copper mercury gallium sulfide CuHg2GaS4 [I-42m] / PET-OMat-S (machine-learned potential) / formation energy from the elements: -0.34 eV per atom
TiSi3C4 [Pmm2] / r2SCAN / lowest zone-centre optic mode frequency (negative when imaginary): 204.2 cm-1 / direction-averaged optical dielectric constant: 9.167 / zero-frequency electronic refractive index (directional average): 3.028
NaHCl2 [Pnnm] / r2SCAN / ε(0): 11.3
AgCuIn2Se3S [P1] / AK13 / electron effective mass m*: 0.15 m_0
Sr-Ir-Pd-Ga compound SrIrPdGa2 [I-4m2] / r2SCAN / V/N: 19.4 Å³ per atom
GeNb3C3Sn [Pmm2], +0.5% biaxial strain in the (001) plane / r2SCAN+rVV10 / lowest zone-centre optic mode frequency (negative when imaginary): 40.80 cm-1
BaW2Se6 [C2/m] / OFR2 (remark: doubtful) / mh* (harmonic average over directions): 0.425 m_0
epsilon1-Cu3Ge [Pmmn], +3% biaxial strain in the (010) plane / MS1 / density of electronic states g(E) within roughly 0.2 eV on either side of the Fermi level: 0.275 states/eV per atom
barium manganese antimonide BaMn2Sb2 [I4/mmm] / LDA (remark: not the ground state) / density of electronic states g(E) within roughly 0.2 eV on either side of the Fermi level: 1.082 states/eV per atom / spin polarization near the Fermi level: -25.30 % / largest on-site spin moment: 3.123 Bohr magnetons [experimental value: ordered moment 3.83 μB (tetragonal ThCr2Si2-type, single crystal, for Mn, 6 K, single-crystal neutron diffraction)]
GeSi5 [P3m1], -2.25% biaxial strain in the (0001) plane / r2SCAN / unit-cell parameter a: 3.784 angstrom / cell length c: 9.564 angstrom / D_calc: 2.983 g/cm3 / average nearest-neighbour interatomic distance: 2.335 angstrom / shortest bond length from Si to its first coordination sphere: 2.328 angstrom / distance from Si to its farthest first-shell neighbor: 2.396 angstrom
GaVO4 [I-4] / r2SCAN / bulk modulus B: 9 GPa
InGa2TeSe2 [P3m1], +3.6% biaxial strain in the (0001) plane, other dimensions held / r2SCAN+D3(BJ) (remark: without LO-TO splitting) / maximum zone-center phonon frequency (no LO-TO splitting): 277 cm-1
wurtzite SiC, +2.4% biaxial strain in the (11-20) plane / GFN1-xTB (tight binding) / strain energy per atom: 18.09 meV atom⁻¹ / ⟨σ∥⟩ (tension positive): 10.37 GPa
T′-La2CuO4 [I4/mmm] / BEEF-vdW / lowest zone-centre optic mode frequency (negative when imaginary): 106.4 cm-1
wurtzite CdO, +4.5% biaxial strain in the (10-10) plane, other dimensions held / r2SCAN / strain energy per atom: 40.45 meV atom⁻¹ / ⟨σ∥⟩ (tension positive): 8.166 GPa
Sr-Pt-Ga compound SrPt2Ga3 [P6/mmm] / r2SCAN / density of electronic states g(E) within roughly 0.2 eV on either side of the Fermi level: 0.560 states/eV per atom / modulus of rigidity (Hill average): 36.73 GPa / Young's modulus E in the Hill approximation: 98.80 GPa / second-order elastic constant C11: 135.5 GPa / second-order elastic constant C12: 65.53 GPa / second-order elastic constant C13: 96.94 GPa